First-principles data

Ba3Ge2Si2 (Immm), +2.25% biaxial strain in the (001) plane by DFT (PBEsol) -> average DOS within approximately ±0.2 eV of the Fermi level 0.606 states/eV per atom, E_strain 7.088 meV per atom, average in-plane stress (tensile positive) 1.801 GPa
Ga4Ru5Mn (P4/mmm) by r2SCAN meta-GGA -> ΔH_f -0.3 eV atom⁻¹
CdGeO3 (R-3c), at 20 GPa by HSE06+D3(BJ) -> calculated bandgap 3.8 eV
SnCdPb2Te4 (R3m), -1% uniaxial strain along [0001] by PET-OMat-S (machine-learned potential) -> average volume per atom 33 Å^3/atom
PtPd2Mg (P4/mmm) by PET-MAD-S 1.6 (machine-learned potential) -> ΔH_f -0.5 eV atom⁻¹
Hf4CrN4 (I4/m) by BEEF-vdW -> average DOS within approximately ±0.2 eV of the Fermi level 0.237 states/eV per atom, spin polarization ratio near the Fermi energy -43.96 %, largest single-site spin moment (m_max) 0.356 Bohr magnetons
Al4Ga3P6As (R3m) by DFT (PBEsol) -> electron effective mass 0.34 m0
phenanthrene (C14H10) by r2SCAN+D3(BJ) (remark: without LO-TO splitting) -> highest optical phonon frequency at Γ 3213 1/cm [observed: highest zone-centre phonon 3088 cm⁻¹ (295 K, Raman scattering)]